Computed values

compound & space group & case & theory & remark & result & experiment \\
\hline
BaS & P6$_3$/mmc & - & PBE+D3 & without LO-TO splitting & highest phonon wavenumber at q = 0 (without LO–TO splitting) 231 cm^-1 & BaS (Fm-3m): highest zone-centre phonon 150 cm⁻¹ (infrared reflection TO mode) \\
FeMn$_2$AuO$_4$ & Pmmm & - & LDA & - & magnetic moment per atom 1.32 Bohr magnetons per atom & - \\
MnS & Cmc2$_1$ & fixed MnSe cell & PBE & - & largest local spin magnetic moment μ$_{spin}$ 4.695 μB & unstrained MnS (α, Fm-3m): ordered moment 5 μB (for Mn, 4.2 K) \\
Hf$_2$SrBaO$_6$ & Imm2 & - & PBEsol & doubtful: it includes the strain energy of another functional's geometry & ΔE$_f$ -3.40 eV/atom & - \\
GaSc$_4$N$_5$ & C2/m & - & PET-MAD-S 1.6+D3(BJ) (machine-learned potential) & - & G$_H$ 148.7 GPa; E$_{Hill}$ 360.1 GPa; ν$_H$ 0.211; isotropic aggregate V$_P$ 9.095 km s⁻¹; polycrystalline transverse sound velocity 5.505 km s⁻¹; θ$_D$^el 819.1 K & - \\
V$_2$Nb$_3$Ta$_3$N$_8$ & P3m1 & (0001) biaxial strain, ε = -1.6% & PBEsol & - & DOS near E$_F$ (about ±0.4 eV) 0.118 states/eV per atom; E$_{strained}$ − E$_{unstrained}$ 13.42 meV/atom; average in-plane stress (tensile positive) -13.32 GPa & - \\
delta-TaN & Fm-3m & - & PBE & without LO-TO splitting & highest phonon wavenumber at q = 0 (without LO–TO splitting) 381 cm^-1 & - \\
PdIrSi$_2$ & Pmm2 & - & PBEsol & - & lowest optical-branch frequency at the BZ center (negative for an imaginary mode) 111.7 cm^-1 & - \\
In$_2$SeS & P$\bar{6}$m2 & - & SevenNet-0+D3(BJ) (machine-learned potential) & - & bulk modulus K 38 GPa & - \\
Zn$_3$Hg$_3$Pb$_2$S$_8$ & P3m1 & - & WC & doubtful: the gap is so narrow that the bands may be crossed or inverted & theoretical bandgap 0.02 eV & - \\
Sn$_2$Cu$_3$Ni$_2$Co & Pm & ε_[100] = +1.5%, uniaxial & PBEsol & - & volume per atom 13.0 A^3/atom & - \\
TiZrS$_4$ & P$\bar{4}$m2 & - & LDA & - & volume per atom 18.4 A^3/atom & - \\